First-principles data

According to r2SCAN, RbKMgGeO4 [#82] has an effective mass of electrons of 0.41 m_e.
According to r2SCAN, ZrAg5 [#189] has a c-axis resistivity scaling figure of merit (ρ0λ) of 14.77 10⁻¹⁶ Ω m².
According to vdW-DF3-opt1, Cu7Ge [#225] has a formation enthalpy of 0.0 eV/atom.
At the PBEsol level, Mg2GaSi [#38] shows a cell volume per atom of 19 Å³ per atom.
At the HSE06 level, MgCdSnS3 [#156] (under biaxial strain of +0.5% in the (11-20) plane) shows a lattice strain Δd/d0 of the (11-20) planes of -0.432 %.
According to HSE06, ordered Sc0.5Ga0.5N [#166] has a calculated Eg of 2.6 eV.
At the PBEsol level, NbO [#221] (under biaxial strain of +2% in the (110) plane) (remark: without LO-TO splitting) shows a highest optical phonon frequency at Γ of 491 cm⁻¹.
At the BEEF-vdW level, HfZrRh2As2 [P-4m2] shows a cell volume per atom of 19 Å³ per atom.
At the PBEsol level, Ga5P2As2Sb [#160] (remark: doubtful) shows a phonon thermal conductivity along the c-axis at 300 K of 11.86 W/(m·K).
According to HSE06+D3, AsOF [#2] (at 8 GPa) has a calculated Eg^dir of 5.070 eV.
According to rev-vdW-DF2, LaScNi2Sn2 [#164] (at 1 GPa) has a calculated Eg of 0.0 eV.
According to HSE03, Hf2S [P63/mmc] (+2.4% uniaxial strain along [11-20]) (remark: without LO-TO splitting) has a highest optical phonon frequency at Γ of 320 cm⁻¹.
At the LDA level, PtPd3 [#139] shows a formation enthalpy of 0.0 eV/atom.
At the PBEsol level, RbScTe2 [#164] (remark: doubtful) shows a one-third of the trace of the high-frequency dielectric tensor of 8.473 and an orientationally averaged refractive index in the long-wavelength limit of 2.911.
According to rSCAN, L12 TiRh3 (uniaxially strained by +3% along [001]) has a cell volume per atom of 14 Å³ per atom. When unstrained TiRh3 (Pm-3m) is measured, the volume is 13.96 Å³/atom (diffraction).
At the AM05 level, Mg2PdNi [#123] shows a formation enthalpy of -0.4 eV/atom.